Simulation summary

formula, symmetry, case, theory, remark, result, measured
tetragonal ZrInSe, "P4/nmm, tetragonal", -, PBEsol, -, average DOS within approximately ±0.2 eV of the Fermi level 0.512 states/eV per atom, -
monoclinic CoInSi, "P2_1/m, monoclinic", -, LDA, -, average DOS within approximately ±0.2 eV of the Fermi level 0.538 states/eV per atom, -
hexagonal Ca3AuAl3Ge2, "P-62m, hexagonal", -, HISS+SOC, -, average DOS within approximately ±0.2 eV of the Fermi level 0.099 states/eV per atom, -
orthorhombic Sc4AsTe3, "Cmmm, orthorhombic", in the La4AsTe3 lattice, PBEsol, -, average DOS within approximately ±0.2 eV of the Fermi level 0.820 states/eV per atom, -
δ-WN, "P-6m2, hexagonal", sheared by +5.4% between the [1-100] and [11-20] axes, rMS-RPBEl, -, average DOS within approximately ±0.2 eV of the Fermi level 0.517 states/eV per atom; ⟨v_F⟩ 7.059 10⁵ m/s; energy relative to the unstrained structure 22.30 meV/atom; shear stress component 12.50 GPa, -
trigonal TiSnTe4, "P3m1, trigonal", "(0001) in-plane biaxial strain of +1.5%, no out-of-plane cell relaxation", r2SCAN+SOC, -, average DOS within approximately ±0.2 eV of the Fermi level 0.428 states/eV per atom, -
full-Heusler Co2FeSi, -, uniaxial strain ε = -1.2% along [001], PBEsol, -, "average DOS within approximately ±0.2 eV of the Fermi level 1.177 states/eV per atom; ⟨v_F⟩ 2.149 10⁵ m/s; spin polarization near E_F -68.54 %; maximum site-projected spin moment 2.714 μB; energy relative to the unstrained structure 0.825 meV/atom; uniaxial stress (+ tensile, − compressive) -1.530 GPa", "unstrained Co2FeSi (L2_1 full Heusler, Fm-3m): ordered moment 2.6 μB (for Fe, 300 K, XMCD at L2)"
rhombohedral HfCoNiSi3, "R3m, rhombohedral", -0.5% equibiaxial strain in (0001), PBEsol, -, average DOS within approximately ±0.2 eV of the Fermi level 0.346 states/eV per atom; energy relative to the unstrained structure 0.636 meV/atom; ⟨σ_∥⟩ (tension positive) -1.345 GPa, -
hexagonal TaZn3, "P-6m2, hexagonal", in the TaAu3 lattice, MS2, -, average DOS within approximately ±0.2 eV of the Fermi level 0.542 states/eV per atom; ⟨v_F⟩ 5.116 10⁵ m/s, -
Ni3In, P63/mmc, "-2.4% uniaxial strain along [1-100], other dimensions held", LDA, -, average DOS within approximately ±0.2 eV of the Fermi level 1.148 states/eV per atom; spin polarization near E_F -37.83 %; maximum site-projected spin moment 0.167 μB, -
cubic CsRbV2P4, "F-43m, cubic", -, HSE06, -, average DOS within approximately ±0.2 eV of the Fermi level 0.354 states/eV per atom, -
monoclinic Ca2AuCu3, "Cm, monoclinic", -, r2SCAN, -, average DOS within approximately ±0.2 eV of the Fermi level 0.358 states/eV per atom; free-carrier plasma energy averaged over all directions 4.954 eV; direction-averaged ρλ 14.98 10⁻¹⁶ Ω m², -
tetragonal Ag8Ga, "I4/mmm, tetragonal", -, HSE06, -, average DOS within approximately ±0.2 eV of the Fermi level 0.244 states/eV per atom, -
LiBa2NbO6, Fm-3m, -, PBEsol, "doubtful: a missing or small moment may come from starting with too little spin, or none", average DOS within approximately ±0.2 eV of the Fermi level 1.218 states/eV per atom, -
tetragonal TiTaCd2, "P4/mmm, tetragonal", -, r2SCAN, -, average DOS within approximately ±0.2 eV of the Fermi level 0.637 states/eV per atom; ⟨v_F⟩ 4.752 10⁵ m/s; spin polarization near E_F 1.32 %; maximum site-projected spin moment 1.108 μB, -
Sc2GeTe, R3m, -, revTPSS, -, average DOS within approximately ±0.2 eV of the Fermi level 0.296 states/eV per atom; ⟨v_F⟩ 4.040 10⁵ m/s, -
cubic Cu3AsS4, "P-43m, cubic", -, revTPSS, -, average DOS within approximately ±0.2 eV of the Fermi level 0.294 states/eV per atom, -
Y2MgAl, P4/mmm, -, r2SCAN, -, average DOS within approximately ±0.2 eV of the Fermi level 0.556 states/eV per atom; ⟨v_F⟩ 3.504 10⁵ m/s; free-carrier plasma energy averaged over all directions 3.020 eV; intraband plasma frequency ω_p (E ∥ ab) 3.001 eV; Drude plasma energy ħω_p along the c axis 3.057 eV; direction-averaged ρλ 24.47 10⁻¹⁶ Ω m², -
tetragonal Pt2AuCu3, "P4/mmm, tetragonal", -, LDA, "doubtful: the average over energy may be far from the value at the Fermi level itself, and can even change the other way", average DOS within approximately ±0.2 eV of the Fermi level 0.394 states/eV per atom, -
orthorhombic TiMoN2, "Pmmn, orthorhombic", -, LDA, -, average DOS within approximately ±0.2 eV of the Fermi level 0.216 states/eV per atom, -
rhombohedral PtMn, "R-3m, rhombohedral", -, HSE06, not the ground state; doubtful, average DOS within approximately ±0.2 eV of the Fermi level 0.862 states/eV per atom; ⟨v_F⟩ 4.707 10⁵ m/s, -
trigonal MnS2, "P-3m1, trigonal", -, LDA (VWN), -, average DOS within approximately ±0.2 eV of the Fermi level 0.500 states/eV per atom; ⟨v_F⟩ 2.017 10⁵ m/s; spin polarization near E_F -16.74 %; maximum site-projected spin moment 2.571 μB, "MnS2 (pyrite, Pa-3): ordered moment 5 μB (for Mn)"
trigonal TaNbSi2C4, "P3m1, trigonal", "(10-10) in-plane biaxial strain of -4.5%, no out-of-plane cell relaxation", HSE06, doubtful, average DOS within approximately ±0.2 eV of the Fermi level 0.250 states/eV per atom, -
NbNiCo4, F-43m, -, r2SCAN+rVV10, -, average DOS within approximately ±0.2 eV of the Fermi level 1.157 states/eV per atom; spin polarization near E_F -58.22 %; maximum site-projected spin moment 1.762 μB, -
tetragonal Pd4AgGaP, "P4/mmm, tetragonal", -, r2SCAN-L, -, average DOS within approximately ±0.2 eV of the Fermi level 0.429 states/eV per atom, -
orthorhombic MgScCu, "Cmcm, orthorhombic", -, PBEsol, -, average DOS within approximately ±0.2 eV of the Fermi level 0.743 states/eV per atom; G_H 26.63 GPa; aggregate Young's modulus Y (VRH) 71.31 GPa; free-carrier plasma energy averaged over all directions 4.563 eV; intraband plasma frequency ω_p (E ∥ ab) 4.217 eV; Drude plasma energy ħω_p along the c axis 5.186 eV, -
cubic ErAuCu4, "F-43m, cubic", -, WC, -, average DOS within approximately ±0.2 eV of the Fermi level 3.211 states/eV per atom; spin polarization near E_F -81.08 %; maximum site-projected spin moment 2.541 μB, -
orthorhombic TaPd5, "Cmmm, orthorhombic", +0.8% equibiaxial strain in (010), r2SCAN, -, average DOS within approximately ±0.2 eV of the Fermi level 0.485 states/eV per atom; energy relative to the unstrained structure 1.434 meV/atom; ⟨σ_∥⟩ (tension positive) 1.933 GPa, -
tetragonal NiAu3, "P4/mmm, tetragonal", -, AM05, -, average DOS within approximately ±0.2 eV of the Fermi level 0.575 states/eV per atom; ⟨v_F⟩ 5.130 10⁵ m/s, -
Ta2CB, P-3m1, -, HSEsol+SOC, -, average DOS within approximately ±0.2 eV of the Fermi level 0.373 states/eV per atom, -
tetragonal TaHfMoRh, "P4mm, tetragonal", -, vdW-DF3-opt2, -, average DOS within approximately ±0.2 eV of the Fermi level 0.514 states/eV per atom, -
orthorhombic TiWP, "Pmmn, orthorhombic", -, r2SCAN, -, average DOS within approximately ±0.2 eV of the Fermi level 0.582 states/eV per atom, -